Calculated properties

Crystal	Symmetry	Case	Functional	V/N [Å3/atom]	experiment
Zn2HfSiO6	R3	-	DFT-PBEsol	9.9	-
InB3N4	P-43m	-	PET-MAD-S 1.6 (machine-learned potential)	8.0	-
alpha-tin(II) oxide	P4/nmm	-0.8% biaxial strain in the (001) plane	revPBE+D3(BJ)	17.4	unstrained SnO (P4/nmm): volume 17.48 Å³/atom (diffraction)
HfPdSe4	P2/m	-	rev-vdW-DF2	22.7	-
Pd6MoSi6	P6/mmm	-	PET-OMat-S (machine-learned potential)	15.1	-
Ga2Al2SnO8	C2/m	-	r²SCAN+D3(BJ)	11.0	-
SnGeO2	P4/nmm	-0.75% biaxial strain in the (001) plane	rev-vdW-DF2	15.9	-
ordered Hg0.5Zn0.5Te	P-4m2	-	PET-OMat-S+D3(BJ) (machine-learned potential)	31.5	-
Ta2NbC3	P-3m1	at 6 GPa	DFT-PBE	11.0	-
GeSe	F-43m	-	DFT (LDA)	29.2	GeSe (Pnma): volume 22.57 Å³/atom (diffraction)
Zn3SiO5	P4/nmm	-0.5% biaxial strain in the (001) plane	rigid-ion Morse (force field)	10.3	-
Ta3Al5	Pmmm	-	DFT-r2SCAN	16.1	-
cadmium metastannate (CdSnO3)	C2/m	-2.4% biaxial strain in the (001) plane	MACE-MPA-0 (machine-learned potential)	14.2	-
ordered WS1.5Se0.5	Cm	at 1 GPa	GFN1-xTB (tight binding)	17.0	-
Fe2PtNi5	P4/mmm	-0.5% uniaxial strain along [001]	EAM (force field)	11.3	-
1T-SnSe2	P-3m1	+1.5% uniaxial strain along [1-100]	PBE+D3(BJ)	25.7	unstrained SnSe2 (P-3m1): volume 25.64 Å³/atom (diffraction)